DFT results

| crystal | symmetry | method | remark | energy of formation [eV/atom] | measured |
|---|---|---|---|---|---|
| ZnPd<sub>4</sub>La | Cmmm, orthorhombic | SCAN+rVV10 | - | -0.8 | - |
| PtIrW<sub>2</sub> | P4/mmm, tetragonal | DFT-PBEsol | - | -0.3 | - |
| HgBa<sub>2</sub>O<sub>2</sub>Br<sub>2</sub> | C2/m, monoclinic | SevenNet-0 (machine-learned potential) | - | -2.0 | - |
| La3FeSb | P4mm | r²SCAN+rVV10 | - | -0.5 | - |
| Y<sub>3</sub>AsTe<sub>2</sub> | P-3m1, trigonal | DFT (LDA) | - | -1.5 | - |
| NiIn6 | P4/mmm | BEEF-vdW | - | 0.0 | - |
| Al2BNP2 | Cm | PET-MAD-S 1.6 (machine-learned potential) | - | -0.7 | - |
| MoTaAs<sub>2</sub> | Imm2, orthorhombic | PET-OMAD-S (machine-learned potential) | - | -0.4 | - |
| GaInBAs<sub>3</sub> | Cm, monoclinic | DFT (LDA) | doubtful: it includes the strain energy of another functional's geometry | 0.0 | - |
| MgLa2YN | P4/mmm | SevenNet-l3i5 (machine-learned potential) | - | -0.3 | - |
| AuAsS<sub>2</sub> | Pm, monoclinic | BEEF-vdW | - | 0.0 | - |
| Hf2Ti2SSe7 | P3m1 | DFT-r2SCAN | doubtful: it includes the strain energy of another functional's geometry | -1.4 | - |
| Ti6SeO5 | P-62m | vdW-DF-cx | doubtful: it includes the strain energy of another functional's geometry | -2.2 | - |
| Cu3Pt | Pmm2 | DFT (LDA) | doubtful: it includes the strain energy of another functional's geometry | -0.1 | Cu3Pt (Pm-3m): formation enthalpy = -43.2 kJ/mol |
| PdNb<sub>5</sub> | Cmmm, orthorhombic | optPBE-vdW | - | -0.1 | - |
| TiRh2Al3 | P4/mmm | DFT-PBEsol | - | -0.9 | - |
| RhIrSrSe<sub>6</sub> | P312, trigonal | DFT (LDA) | - | -0.5 | - |
| NbW5Ta2 | I4/mmm | DFT-PBEsol | - | -0.1 | - |
| TaCu<sub>3</sub>S<sub>2</sub>Te<sub>2</sub> | Cmm2, orthorhombic | DFT-r2SCAN | - | -0.5 | - |
| Zn<sub>2</sub>Cu<sub>4</sub>Si<sub>2</sub>Se<sub>7</sub>S | Pm, monoclinic | TM | doubtful: it includes the strain energy of another functional's geometry | -0.3 | - |
| Cu<sub>3</sub>ZrS<sub>4</sub> | I-42m, tetragonal | PET-MAD-S 1.6 (machine-learned potential) | - | -0.8 | - |
| Hf<sub>4</sub>S<sub>5</sub>Se<sub>3</sub> | Pm, monoclinic | BEEF-vdW | - | -1.5 | - |
| YLa2Ga3 | P4/mmm | DFT-PBEsol | - | -0.6 | - |
| LuNa<sub>3</sub>O<sub>3</sub> | Pm-3m, cubic | DFT-r2SCAN | - | -2.3 | - |
| Ir<sub>5</sub>Cr | Cmmm, orthorhombic | DFT (LDA) | doubtful: it includes the strain energy of another functional's geometry | -0.1 | - |
| Cr<sub>4</sub>NbTi | F-43m, cubic | SevenNet-0 (machine-learned potential) | - | -0.2 | - |
| magnesium hexafluorostannate | P312, trigonal | DFT (LDA) | - | -3.0 | - |
| Hg<sub>5</sub>SSe<sub>4</sub> | I-4m2, tetragonal | DFT (LDA) | doubtful: it includes the strain energy of another functional's geometry | -0.2 | - |
| ScY<sub>3</sub>Ge<sub>4</sub> | Cm, monoclinic | DFT (LDA) | doubtful: it includes the strain energy of another functional's geometry | -0.9 | - |
| Al<sub>4</sub>In<sub>2</sub>AsP<sub>3</sub>Sb<sub>2</sub> | C2, monoclinic | DFT (LDA) | - | -0.3 | - |
| titanite-type AlCaSiO<sub>4</sub>F | - | DFT (LDA) | doubtful: it includes the strain energy of another functional's geometry | -3.5 | formation enthalpy = -2728 kJ/mol, or -3.534 eV/atom (298.15 K, thermodynamic retrieval using the calorimetric entropy) |
| NiHf<sub>3</sub>N | Cmcm, orthorhombic | PET-OMat-S (machine-learned potential) | - | -1.0 | - |